Simulation summary

ordered Cs0.75Rb0.25F [Pm-3m, no. 221], Ag_Rb defect, 1 in 4; PET-OMAD-S+D3(BJ) (machine-learned potential); substitution energy: 4.38 eV
zirconium oxide (ZrO2) [P4_2/nmc, no. 137], neutral V_Zr defect, 24-atom cell; PBEsol; theoretical widest gap near the Fermi level: 3.255 eV; theoretical gap between filled and empty levels: 0.162 eV; vs measured: undoped ZrO2 (tetragonal, P42/nmc): band gap = 5.8 eV
NiCoHfSi2 [P4/nmm, no. 129]; r2SCAN; volume: 13.2 Å³ per atom
FePb2TaO6 [Fm-3m]; WC; largest spin moment on one atom: 3.994 μB; vs measured: FePb2TaO6 (alloy, R3m): ordered moment = 3.08 μB (for Fe, 10 K, neutron powder diffraction)
RuO2 [P42/mnm]; PBEsol; density of states within about 0.2 eV of the Fermi level: 0.559 states/eV per atom
ordered InSe0.5S0.5 [Cm, no. 8], freestanding sheet, 2 layers; PBE0@PBE; theoretical smallest direct gap: 2.512 eV
PdPt2 [P-3m1, no. 164]; PBE (remark: doubtful); density of states within about 0.4 eV of the Fermi level: 1.571 states/eV per atom
GST-124 (GeSb2Te4) [R-3m, no. 166], neutral V_Ge defect, 28-atom cell, from the pure elements; SCAN (remark: doubtful: it includes the strain energy of another functional's geometry); formation energy: 0.84 eV
beta-trisilicon tetranitride, (0001) facet, 7.3 Å film; PBEsol; electron affinity: 3.98 eV; vs measured: Si3N4 (amorphous): electron affinity = 2.1 eV
SnCuO2 [P4mm], neutral Cu-on-Sn antisite, 32-atom cell, from the pure elements; optB88-vdW (remark: doubtful: it includes the strain energy of another functional's geometry); formation energy: 1.86 eV
Na4SeSO8 [F222, no. 22]; PBE; electron effective mass: 0.79 electron masses
WMoGe2 [P-3m1], (10-10) surface, 10.9 Å film; MACE-MPA-0 (machine-learned potential); surface energy: 1.70 J/m²
NbTaNa2O6 [R3, no. 146], Zr_Ta defect, 1 in 4; PBEsol; net spin moment of the cell: 0.999 μB; largest spin moment on one atom: 0.084 μB
PtSb2 [P-3m1], (10-10) surface, 3.5 Å film; PBE; surface energy: 0.59 J/m²
GaLiNa2As2 [Cmce, no. 64]; BLYP+D3 (remark: doubtful: it includes the strain energy of another functional's geometry); formation energy: -0.74 eV per atom
RuGe2 [Fm-3m]; PBEsol; density of states within about 0.2 eV of the Fermi level: 0.801 states/eV per atom; mean Fermi velocity: 4.591 10⁵ m/s